Relaxed structures from a DFT study of Ta on Pb's site in PbZrO3 (Pbam)

They can include metastable forms and reference structures, such as a clean host or a free molecule. Learned potentials proposed many of the starting structures, and made any amorphous part.

A periodic cell (O48Pb15TaZr16, atomic moments summing to 0.8 μB), relaxed in r2SCAN with forces of up to 0.19 eV/Å left:
80
Lattice="-5.9157 0 8.2202 5.9157 0 8.2202 0 11.8259 0" pbc="T T T"
O 0.449 2.678 1.788
O -0.115 8.915 1.85
Zr -1.458 1.445 2.031
Zr 1.48 4.523 2.138
Zr -1.431 7.384 2.074
O -0.122 5.779 2.192
O -0.062 11.744 2.449
Pb -1.755 4.483 3.94
O -1.395 1.839 4.089
O 1.612 4.016 4.124
O -1.689 7.666 4.124
O 1.35 9.987 4.12
Pb 1.14 1.503 4.203
Pb 1.785 7.468 4.207
Pb -1.19 10.381 4.202
O 2.923 5.903 5.844
O -0.038 11.81 5.801
O -2.829 5.716 5.914
O -2.834 11.662 5.948
O 0.051 5.956 5.964
Zr 4.364 1.412 6.115
O 2.938 11.798 6.062
Zr -1.621 1.463 6.202
Zr 1.42 4.46 6.174
Zr -1.427 7.338 6.186
Zr -4.393 10.404 6.161
Zr 1.503 10.361 6.17
O 0.066 2.82 6.281
O -3.21 8.625 6.316
O 3.118 3.023 6.43
O 2.718 8.703 6.365
O -0.223 8.995 6.396
O -3.184 2.689 6.786
Ta -5.086 2.567 8.005
O -1.13 1.151 8.218
O 5.079 1.367 8.152
Pb 1.227 1.645 8.187
Pb -1.698 4.444 8.228
Pb 4.301 4.408 8.155
O 1.379 4.506 8.224
O -1.754 7.026 8.241
O 4.211 7.337 8.221
Pb 4.785 10.11 8.209
O -4.641 10.381 8.217
O 1.182 10.632 8.218
O -4.162 4.538 8.292
Pb 1.78 7.499 8.263
Pb -4.204 7.668 8.261
Pb -1.19 10.291 8.276
O 3.299 3.144 10.005
O -0.082 8.89 10.008
O -3.075 8.775 10.051
O 2.802 8.772 10.071
O 0.305 2.673 10.201
O -2.597 3.213 10.158
O 2.958 0.083 10.26
Zr -1.55 1.453 10.251
Zr 1.432 4.461 10.254
Zr -1.419 7.38 10.296
Zr -4.38 10.42 10.3
Zr 1.552 10.407 10.264
O -2.959 0.011 10.444
O -0.141 5.747 10.467
O 2.879 5.948 10.541
O -0.066 11.712 10.608
O -3.009 5.956 10.68
Pb 1.182 1.561 12.26
O -1.384 1.729 12.314
O 1.736 4.004 12.316
Pb -1.75 4.364 12.253
O -1.642 7.733 12.337
O 1.375 9.959 12.31
Pb -1.185 10.381 12.316
Pb 1.795 7.562 12.366
O -0.062 11.692 14.02
O 0.201 2.671 14.282
Zr 1.436 4.499 14.322
O -0.022 5.872 14.252
Zr -1.435 7.351 14.368
O -0.169 8.94 14.571

A periodic cell (O48Pb15TaZr16, charge -2, atomic moments summing to 0.7 μB), relaxed in r2SCAN with forces of up to 0.30 eV/Å left:
80
Lattice="-5.9157 0 8.2202 5.9157 0 8.2202 0 11.8259 0" pbc="T T T"
O -0.066 8.846 1.801
O 0.333 2.634 1.883
Zr 1.456 4.417 2.057
Zr -1.413 7.389 2.065
O -0.207 11.579 2.193
O -0.114 5.778 2.308
O -1.484 1.378 4.098
Ta 0.328 2.482 4.106
O 1.74 3.979 4.11
Pb -1.575 4.573 4.133
Pb 1.842 7.421 4.054
O -1.738 7.731 4.107
O 1.259 10.058 4.109
Pb -1.19 10.492 4.095
O 2.863 5.956 5.799
O -0.148 5.754 5.932
O 2.913 0.046 6.042
O -3.257 6.197 6.035
O -0.24 11.559 6.023
Zr 4.353 1.465 6.137
Zr -1.415 7.402 6.149
Zr 1.556 10.37 6.14
O -3.091 0.124 6.19
Zr -1.475 1.516 6.18
Zr 1.455 4.428 6.16
Zr -4.374 10.376 6.163
O 0.357 2.624 6.334
O -2.715 3.186 6.343
O 3.233 3.168 6.403
O -0.043 8.825 6.426
O 2.859 8.795 6.37
O -2.951 8.923 6.495
Pb -1.222 10.415 7.989
Pb -4.611 1.452 8.113
Pb -4.157 7.436 8.07
O 4.762 1.167 8.152
Pb 4.199 4.436 8.168
O -4.191 4.733 8.242
O 1.746 4.732 8.19
O -1.74 7.028 8.215
O 4.182 7.013 8.219
O -4.711 10.68 8.225
O 1.189 10.68 8.206
O -1.163 1.163 8.271
Pb 1.292 1.449 8.31
Pb -1.718 4.431 8.273
Pb 1.78 7.431 8.326
Pb 4.699 10.412 8.449
O 2.937 8.886 9.933
O -2.719 3.137 10.003
O 0.238 2.772 10.053
O 3.179 3.159 10.09
O -3.091 8.764 10.128
O -0.043 8.883 10.116
O 2.876 0.074 10.216
Zr 4.434 1.515 10.239
Zr -1.423 7.407 10.243
Zr -1.55 1.483 10.293
Zr 1.433 4.45 10.279
Zr -4.355 10.379 10.292
Zr 1.553 10.372 10.256
O -2.947 0.005 10.416
O -0.164 5.772 10.356
O 2.698 6.159 10.41
O -3.033 5.939 10.633
O -0.026 11.789 10.689
O -1.263 1.885 12.326
O 1.396 4.21 12.328
Pb 1.75 7.382 12.312
O -1.626 7.648 12.328
O 1.446 10.017 12.322
Pb -1.117 10.368 12.269
Pb 1.159 1.524 12.358
Pb -1.618 4.549 12.365
O -0.056 11.767 13.955
O -0.202 5.736 14.293
Zr 1.43 4.456 14.377
Zr -1.431 7.421 14.399
O 0.276 2.74 14.572
O 0.012 8.827 14.569

A periodic cell (O48Pb15TaZr16, charge -2, atomic moments summing to 2.2 μB), relaxed in r2SCAN with forces of up to 0.25 eV/Å left:
80
Lattice="-5.9157 0 8.2202 5.9157 0 8.2202 0 11.8259 0" pbc="T T T"
O -0.054 8.832 1.749
O 0.381 2.576 1.975
Zr 1.471 4.461 2.086
Zr -1.419 7.394 2.066
O -0.247 11.535 2.111
O -0.093 5.817 2.245
O -1.31 1.186 4.105
Ta 0.346 2.53 4.107
O 1.935 3.885 4.106
Pb -1.522 4.554 4.117
Pb 1.869 7.487 4.083
O -1.745 7.729 4.106
O 1.244 10.128 4.107
Pb -1.195 10.545 4.103
O 2.861 5.966 5.778
O -0.111 5.806 5.982
O 2.891 0.077 6.073
O -3.116 0.151 6.136
Zr 4.35 1.478 6.15
Zr 1.468 4.466 6.126
O -3.264 6.197 6.06
Zr -1.422 7.401 6.146
O -0.263 11.527 6.102
Zr -1.534 1.489 6.194
O 0.387 2.574 6.246
Zr -4.386 10.369 6.16
Zr 1.547 10.385 6.151
O -2.739 3.156 6.339
O 2.852 8.8 6.303
O 3.261 3.186 6.418
O -0.045 8.823 6.464
O -2.951 8.941 6.491
Pb -1.202 10.354 8
Pb -4.175 7.431 8.077
O -1.175 1.231 8.24
O 4.749 1.246 8.188
Pb -4.622 1.472 8.162
Pb 4.208 4.446 8.156
O 1.723 4.685 8.169
O -1.763 7.042 8.219
O 4.153 7.031 8.213
O -4.691 10.691 8.206
O 1.218 10.687 8.225
Pb 1.285 1.461 8.264
Pb -1.705 4.438 8.28
O -4.209 4.683 8.26
Pb 1.755 7.422 8.345
Pb 4.715 10.359 8.443
O 2.949 8.918 9.942
O -2.683 3.163 9.99
O 0.243 2.759 10.065
O 3.162 3.142 10.097
O -0.023 8.859 10.068
Zr 4.383 1.494 10.237
Zr -1.422 7.399 10.245
O -3.082 8.786 10.157
O 2.834 0.121 10.277
Zr -1.557 1.489 10.283
Zr 1.428 4.442 10.271
O -0.173 5.761 10.286
Zr -4.365 10.392 10.281
Zr 1.538 10.371 10.266
O -2.99 0.049 10.381
O 2.675 6.174 10.376
O -3.044 5.957 10.65
O -0.061 11.775 10.681
O -1.283 1.882 12.326
O 1.37 4.236 12.327
Pb 1.757 7.353 12.315
O -1.587 7.662 12.327
O 1.387 9.995 12.324
Pb -1.138 10.378 12.289
Pb 1.13 1.537 12.356
Pb -1.62 4.47 12.354
O -0.081 11.761 13.964
Zr 1.429 4.451 14.382
O -0.201 5.734 14.363
Zr -1.427 7.408 14.401
O 0.274 2.732 14.559
O 0.012 8.823 14.606

A periodic cell (O48Pb15TaZr16, charge -2, net moment 1 μB), relaxed in HSE06 with forces of up to 0.14 eV/Å left:
80
Lattice="-5.9157 0 8.2202 5.9157 0 8.2202 0 11.8259 0" pbc="T T T"
O -0.077 8.849 1.825
O 0.319 2.643 1.9
Zr 1.443 4.422 2.062
Zr -1.402 7.38 2.064
O -0.197 11.585 2.169
O -0.123 5.773 2.288
O -1.467 1.367 4.099
Ta 0.323 2.493 4.109
O 1.716 4.011 4.108
Pb -1.6 4.595 4.135
Pb 1.894 7.409 4.06
O -1.734 7.707 4.106
O 1.267 10.098 4.109
Pb -1.127 10.517 4.098
O 2.866 5.943 5.816
O -0.148 5.759 5.942
O -0.219 11.576 6.045
O 2.923 0.038 6.06
Zr 4.345 1.458 6.137
O -3.25 6.186 6.061
Zr -1.405 7.396 6.149
Zr 1.576 10.372 6.141
O -3.076 0.108 6.198
Zr -1.481 1.517 6.17
Zr 1.44 4.431 6.152
Zr -4.364 10.386 6.166
O 0.335 2.637 6.323
O -2.722 3.174 6.328
O 2.856 8.791 6.337
O 3.222 3.151 6.381
O -0.063 8.84 6.395
O -2.971 8.909 6.467
Pb -1.177 10.409 7.967
Pb -4.659 1.464 8.107
Pb -4.115 7.45 8.051
O 4.755 1.207 8.156
Pb 4.14 4.422 8.16
O -4.197 4.678 8.241
O 1.734 4.678 8.189
O -1.737 7.072 8.213
O 4.182 7.054 8.219
O -4.706 10.636 8.226
O 1.196 10.635 8.206
O -1.169 1.201 8.269
Pb 1.247 1.464 8.318
Pb -1.775 4.417 8.282
Pb 1.819 7.444 8.351
Pb 4.745 10.401 8.473
O -2.723 3.128 10.027
O 2.927 8.883 9.962
O 0.239 2.772 10.063
O 3.176 3.151 10.101
O -0.039 8.872 10.14
O 2.881 0.07 10.215
Zr -1.412 7.406 10.242
O -3.08 8.773 10.15
Zr -1.56 1.474 10.294
Zr 4.429 1.514 10.251
Zr 1.423 4.453 10.285
O -0.162 5.773 10.34
Zr -4.335 10.38 10.292
Zr 1.562 10.384 10.255
O -2.954 0.011 10.392
O 2.696 6.156 10.381
O -3.038 5.935 10.613
O -0.029 11.788 10.668
O -1.266 1.858 12.327
O 1.374 4.225 12.328
Pb 1.804 7.367 12.314
O -1.623 7.601 12.328
O 1.429 10.047 12.322
Pb -1.059 10.371 12.278
Pb 1.125 1.535 12.357
Pb -1.65 4.551 12.367
O -0.048 11.775 13.976
O -0.195 5.742 14.306
Zr 1.42 4.46 14.369
Zr -1.42 7.418 14.403
O 0.001 8.829 14.542
O 0.27 2.747 14.561

A periodic cell (O48Pb15TaZr16, charge -2, net moment 3 μB), relaxed in HSE06:
80
Lattice="-5.9157 0 8.2202 5.9157 0 8.2202 0 11.8259 0" pbc="T T T"
O -0.07 8.84 1.781
O 0.356 2.6 1.981
Zr 1.453 4.472 2.084
Zr -1.409 7.387 2.067
O -0.227 11.549 2.092
O -0.097 5.818 2.228
O -1.297 1.19 4.105
Ta 0.329 2.555 4.107
O 1.894 3.935 4.106
Pb -1.548 4.575 4.118
Pb 1.921 7.479 4.085
O -1.74 7.709 4.106
O 1.252 10.151 4.107
Pb -1.134 10.571 4.105
O 2.867 5.951 5.812
O -0.11 5.812 5.993
O -3.093 0.129 6.148
O 2.9 0.068 6.087
Zr 1.448 4.476 6.128
O -3.254 6.183 6.087
Zr -1.412 7.394 6.147
O -0.237 11.545 6.12
Zr -1.544 1.487 6.186
Zr 4.344 1.465 6.152
O 0.359 2.599 6.239
Zr -4.378 10.375 6.165
Zr 1.571 10.382 6.15
O -2.752 3.138 6.328
O 2.853 8.798 6.27
O 3.251 3.169 6.393
O -0.064 8.837 6.431
O -2.972 8.924 6.458
Pb -1.159 10.342 7.975
Pb 4.152 4.428 8.146
Pb -4.13 7.443 8.051
O -1.185 1.27 8.237
O 4.737 1.281 8.191
Pb -4.672 1.485 8.164
O 1.716 4.635 8.17
O -1.759 7.094 8.218
O 4.157 7.082 8.214
O -4.686 10.639 8.209
O 1.224 10.634 8.222
Pb 1.236 1.477 8.263
Pb -1.763 4.418 8.29
O -4.214 4.63 8.258
Pb 1.795 7.434 8.375
Pb 4.759 10.343 8.467
O -2.686 3.152 10.019
O 2.935 8.908 9.975
O 0.24 2.762 10.075
O 3.155 3.128 10.107
O -0.02 8.854 10.103
Zr 4.372 1.49 10.243
Zr -1.409 7.399 10.245
O -3.073 8.791 10.183
O 2.846 0.108 10.27
Zr -1.563 1.476 10.282
Zr 1.42 4.444 10.28
O -0.164 5.766 10.27
O 2.678 6.168 10.347
Zr -4.342 10.39 10.282
Zr 1.545 10.378 10.263
O -2.993 0.053 10.359
O -3.044 5.948 10.615
O -0.061 11.778 10.661
O -1.289 1.857 12.327
O 1.352 4.251 12.326
Pb 1.814 7.33 12.318
O -1.591 7.605 12.326
O 1.379 10.034 12.324
Pb -1.077 10.375 12.296
Pb 1.101 1.553 12.355
Pb -1.664 4.455 12.353
O -0.071 11.772 13.983
Zr 1.42 4.453 14.373
O -0.186 5.746 14.378
Zr -1.414 7.407 14.402
O 0.263 2.742 14.552
O 0.003 8.829 14.566

A periodic cell (O48Pb15TaZr16, charge -2, net moment 1 μB), relaxed in DD-RSH-CAM with forces of up to 0.11 eV/Å left:
80
Lattice="-5.9157 0 8.2202 5.9157 0 8.2202 0 11.8259 0" pbc="T T T"
O 0.299 2.655 1.906
O -0.121 8.877 1.881
Zr 1.431 4.432 2.062
Zr -1.39 7.358 2.066
O -0.175 11.592 2.114
O -0.123 5.772 2.284
Pb 1.93 7.435 4.042
O -1.42 1.342 4.098
Ta 0.334 2.511 4.111
O 1.701 4.053 4.108
Pb -1.617 4.593 4.14
O -1.736 7.661 4.104
O 1.255 10.145 4.107
Pb -1.074 10.519 4.103
O -0.147 5.766 5.941
O 2.9 5.892 5.859
O 2.941 0.017 6.078
Zr 4.34 1.425 6.136
O -3.216 6.153 6.115
Zr -1.395 7.381 6.145
Zr 1.605 10.37 6.14
O -0.183 11.593 6.099
O -3.004 0.047 6.219
Zr -1.482 1.513 6.169
Zr 1.417 4.442 6.151
Zr -4.366 10.421 6.174
O 0.315 2.652 6.321
O -2.726 3.149 6.309
O 3.213 3.131 6.338
O 2.822 8.756 6.266
O -0.118 8.882 6.331
O -3.03 8.859 6.391
Pb -1.143 10.389 7.898
Pb -4.075 7.505 7.999
Pb -4.728 1.565 8.096
O 4.744 1.29 8.156
Pb 4.068 4.359 8.156
O -4.205 4.568 8.234
O 1.721 4.573 8.195
O -1.734 7.184 8.213
O 4.18 7.158 8.22
O -4.688 10.505 8.229
O 1.214 10.495 8.205
O -1.178 1.286 8.271
Pb 1.183 1.567 8.334
Pb -1.844 4.348 8.286
Pb 1.859 7.501 8.394
Pb 4.788 10.369 8.531
O 2.87 8.838 10.042
O 0.241 2.785 10.095
O -2.733 3.112 10.06
O 3.173 3.128 10.11
O 2.928 0.03 10.199
Zr -1.409 7.395 10.241
O -3.104 8.755 10.231
Zr 1.563 10.419 10.244
Zr -1.568 1.45 10.298
Zr 4.424 1.51 10.253
Zr 1.407 4.489 10.297
O -0.129 5.808 10.317
O 2.724 6.126 10.332
O -0.068 8.883 10.257
Zr -4.308 10.386 10.293
O -2.952 0.011 10.369
O -3.028 5.915 10.569
O -0.014 11.798 10.601
O -1.249 1.827 12.328
O 1.376 4.199 12.327
O -1.655 7.546 12.328
Pb 1.851 7.496 12.304
O 1.411 10.088 12.322
Pb -0.982 10.277 12.26
Pb 1.096 1.636 12.358
Pb -1.716 4.52 12.414
O -0.009 11.809 14.05
O -0.16 5.781 14.316
Zr 1.408 4.498 14.357
Zr -1.418 7.417 14.402
O -0.03 8.846 14.444
O 0.263 2.772 14.531

A periodic cell (O48Pb15TaZr16, charge -2, net moment 3 μB), relaxed in DD-RSH-CAM with forces of up to 0.13 eV/Å left:
80
Lattice="-5.9157 0 8.2202 5.9157 0 8.2202 0 11.8259 0" pbc="T T T"
O 0.348 2.622 2.009
Zr 1.382 4.495 2.036
O -0.15 8.899 1.969
O -0.129 11.584 1.995
O -0.083 5.848 2.062
Zr -1.425 7.357 2.066
O -1.127 1.147 4.105
Ta 0.366 2.632 4.108
O 1.812 4.249 4.107
Pb -1.708 4.45 4.109
O -1.714 7.516 4.105
Pb 1.807 7.756 4.11
O 1.264 10.182 4.109
Pb -1.076 10.546 4.125
O -2.834 3.021 6.036
O 2.785 8.748 6.024
O 2.945 0.04 6.142
Zr -1.427 7.367 6.148
Zr 4.389 1.418 6.181
Zr -1.532 1.489 6.178
O 0.34 2.623 6.208
O 3.268 3.153 6.204
Zr 1.377 4.502 6.173
O -0.09 5.849 6.155
O -3.127 8.776 6.157
O -0.151 8.906 6.237
Zr -4.387 10.449 6.189
Zr 1.595 10.438 6.162
O -0.14 11.578 6.208
O -2.938 11.824 6.178
O 2.897 5.885 6.452
O -3.099 6.006 6.455
Pb 4.091 4.497 7.943
Pb -1.098 10.25 7.912
Pb -4.697 1.782 8.137
Pb -4.045 7.518 8.141
O -1.235 1.458 8.218
O 4.688 1.48 8.212
O -4.366 4.135 8.215
O 1.577 4.128 8.208
O -1.69 7.607 8.231
O 4.226 7.585 8.199
O -4.612 10.25 8.219
O 1.288 10.253 8.216
Pb 1.221 1.778 8.277
Pb 1.876 7.502 8.303
Pb -1.795 4.494 8.511
Pb 4.83 10.245 8.531
O -3.012 5.884 9.963
O 2.818 5.994 9.969
O -0.143 5.784 10.095
O 0.224 2.765 10.168
O -2.664 3.145 10.21
Zr 1.563 10.45 10.236
O 2.992 11.823 10.232
O -2.94 0.017 10.326
Zr -1.522 1.438 10.255
Zr 4.396 1.497 10.253
Zr 1.449 4.496 10.299
Zr -1.417 7.381 10.284
O 2.786 8.773 10.254
Zr -4.322 10.444 10.276
O 3.09 3.025 10.39
O -3.131 8.748 10.417
O -0.111 8.889 10.436
O -0.035 11.752 10.511
Pb -1.017 10.314 12.233
O -1.271 1.771 12.328
O 1.188 4.24 12.324
O -1.772 7.259 12.325
Pb 1.806 7.82 12.347
O 1.422 10.152 12.321
Pb 1.144 1.793 12.375
Pb -1.71 4.163 12.363
O -0.076 8.87 14.238
O -0.023 11.781 14.161
Zr 1.448 4.517 14.357
Zr -1.409 7.403 14.365
O 0.241 2.758 14.456
O -0.144 5.789 14.531
